DFT results

Bi<sub>2</sub>PbTe<sub>4</sub> (space group R-3m, No. 166) was studied in HSE06+D3, where its calculated direct band gap equals 0.77 eV, its calculated band gap with SOC equals 0.18 eV, its calculated density equals 8.28 g/cm³ and its formation energy ΔE<sub>cp</sub> relative to the most competing phases equals 2 meV per atom. Measurements on it find a band gap of 0.23 eV (an indirect gap, at 17 K, by angle-resolved photoemission, on a single crystal) and a density of 7.93 g/cm³ (trigonal, X-ray density). Within r2SCAN+U, the (0001) surface of La3MoO6 (space group R-3) (remark: perhaps lowered by a distortion) is found to have a γ<sub>surf</sub> of 1.03 J m-2. Within DFT (r2SCAN), a neutral magnesium vacancy defect in ZrMgO<sub>3</sub> (space group R3c, No. 161) is found to have a total magnetic moment change ΔM upon vacancy formation of 0.00 μB. ZnFe<sub>3</sub> (space group Pm-3m, No. 221) was studied in DFT (r2SCAN), where its formation energy equals 0.01 eV/atom. Cu3Al2 (space group R-3m) was studied in DFT (r2SCAN), where its incompressibility equals 142 GPa. Within DFT (r2SCAN), YCoSi2 (space group Cmcm) is found to have a calculated density of 5.26 g/cm³, a formation energy ΔE<sub>cp</sub> relative to the most competing phases of -6 meV per atom, a cohesive energy of 5.29 eV/atom and a N(E<sub>F</sub>) of 0.44 per eV per atom. Within r2SCAN+rVV10, Ca<sub>2</sub>O<sub>2</sub>F<sub>2</sub> (space group C2/m, No. 12) is found to have a volume per atom of 12.9 Å³/atom. Within DFT (r2SCAN), Sn<sub>2</sub>Al<sub>6</sub>Co (space group P-62m, No. 189) is found to have an incompressibility of 77 GPa. Within DFT (r2SCAN), Hf<sub>5</sub>MgN<sub>5</sub> (space group C2/m, No. 12) is found to have a calculated density of 12.01 g/cm³, a formation energy ΔE<sub>cp</sub> relative to the most competing phases of 98 meV per atom, a cohesive energy of 6.87 eV/atom and a N(E<sub>F</sub>) of 0.24 per eV per atom. Within r2SCAN+rVV10, ZrCs<sub>4</sub>Te<sub>4</sub> (space group P4<sub>2</sub>/nmc, No. 137) is found to have an incompressibility of 14 GPa. V<sub>15</sub>NbSr<sub>24</sub>O<sub>64</sub> (space group R3m, No. 160) was studied in DFT (r2SCAN), where its formation energy equals -3.12 eV/atom. Within hybrid DFT (HSE06), ordered Hf<sub>0.875</sub>Ti<sub>0.125</sub>O<sub>2</sub> (space group P-1, No. 2) is found to have a calculated band gap with SOC of 4.57 eV. Within r2SCAN+rVV10, Cu2CdGeTe4 (space group I-42m) is found to have a formation energy of -0.20 eV/atom. TaInSe<sub>2</sub> (space group P-6m2, No. 187) was studied in r2SCAN+rVV10 (remark: with most of the surface rearranged), where its elongation of the crystal's equilibrium form equals 1, its flatness of the equilibrium crystal habit equals 1.905, its surface energy weighted by Wulff facet area fractions equals 0.61 J m-2 and its formation energy of a 5 nm nanoparticle equals -0.623 eV/atom. Within DFT (r2SCAN), carbon in an interstitial position in IrO<sub>3</sub> (space group R-3c, No. 167) is found to have a ΔV on adding one C atom of 21.8 Å3 and a C-induced change in net cell magnetic moment (one atom added) of 1.41 μB. Within DFT (r2SCAN), La4O (space group P-43m) (no spin) is found to have a calculated VBM–CBM gap of 0.00 eV. Within a fit to the RPA's screening (on r2SCAN's bands), PdBa<sub>4</sub>O<sub>6</sub> (space group R-3c, No. 167) is found to have a screening parameter of 1.36 Å⁻¹. Within hybrid DFT (HSE06), Cd<sub>2</sub>Ca<sub>2</sub>Te<sub>3</sub>Se (space group C2, No. 5) is found to have a calculated VBM–CBM gap of 2.68 eV. Within DFT (r2SCAN), a (103)-oriented PrLi<sub>2</sub>Ge<sub>2</sub> surface (space group I4/mmm, No. 139) is found to have a γ<sub>surf</sub> of 1.02 J m-2. Within r2SCAN+rVV10, MgCu<sub>2</sub>GeSe<sub>4</sub> (space group I-42m, No. 121) is found to have a calculated density of 5.02 g/cm³, a formation energy ΔE<sub>cp</sub> relative to the most competing phases of 24 meV per atom and a cohesive energy of 3.68 eV/atom. Cu<sub>2</sub>B<sub>2</sub>SeS<sub>3</sub> (space group C2, No. 5) was studied in DFT (r2SCAN), where its volume per atom equals 14.7 Å³/atom. Within DFT (r2SCAN), HgMg<sub>2</sub>S<sub>3</sub> (space group Fdd2, No. 43) is found to have a DOS effective mass of electrons m<sub>de</sub> of 0.27 m0, a hole density-of-states effective mass of 2.27 m0, a closest approach in energy of the next band to the lowest conduction band in the vicinity of the CBM of 0.92 eV, a m*<sub>e</sub> along the lightest axis of 0.25 m0, an electron effective mass in the heaviest direction of 0.30 m0 and an abs(E<sub>c</sub>↑ − E<sub>c</sub>↓) of 0.00 eV. a (01-15)-oriented MnLi<sub>2</sub>Br<sub>6</sub> surface (space group R-3, No. 148) was studied in r2SCAN+rVV10, where its γ<sub>surf</sub> equals 0.21 J m-2. Zn<sub>2</sub>CaAs<sub>2</sub> (space group P-3m1, No. 164) (elements: Ca and Zn) was studied in r2SCANh, where its lowest Ca–Zn antisite pair formation energy equals 2.76 eV.